Calculated properties

- F4 K1 Na1 Ni1 in Fmm2, +2% biaxial strain in the (110) plane: PET-OMat-S+D3(BJ) (machine-learned potential) volume 14.5 Å³/atom
- Ga1 La1 O4 Sr1 in I4mm: PET-OMat-S (machine-learned potential) volume 13.7 Å³/atom
- Ge1 Mn2 Mo1 O7 in Cm: MACE-MPA-0 (machine-learned potential) volume 13.8 Å³/atom
- ε-InSe: optB86b-vdW volume 29.7 Å³/atom
- SnSi4C5 in P3m1: GFN1-xTB (tight binding) volume 11.7 Å³/atom
- Co3 Ni1 Si8 in Cmmm, -0.8% biaxial strain in the (001) plane: DFT-PBEsol volume 12.4 Å³/atom
- low quartz (SiO2): DFT-PBE volume 13.4 Å³/atom [expt.: volume 12.55 Å³/atom (diffraction)]
- wurtzite CdS, -1% biaxial strain in the (0001) plane: DFT-PBEsol volume 24.6 Å³/atom [expt.: unstrained CdS (P63mc): volume 25.12 Å³/atom (diffraction)]
- Ga1 In7 Se4 Te4 in Pm: r²SCAN+D3(BJ) volume 32.2 Å³/atom
- C1 Cr1 N2 Zr2 in P-3m1: DFT-PBE volume 11.3 Å³/atom
- B1 HfN, -2% uniaxial strain along [001]: SevenNet-0 (machine-learned potential) volume 11.6 Å³/atom [expt.: unstrained HfN (Fm-3m): volume 11.53 Å³/atom (diffraction)]
- Cl2 I2 Li1 Sb1 in P3m1, at 3 GPa: PBE+D3(BJ) volume 26.2 Å³/atom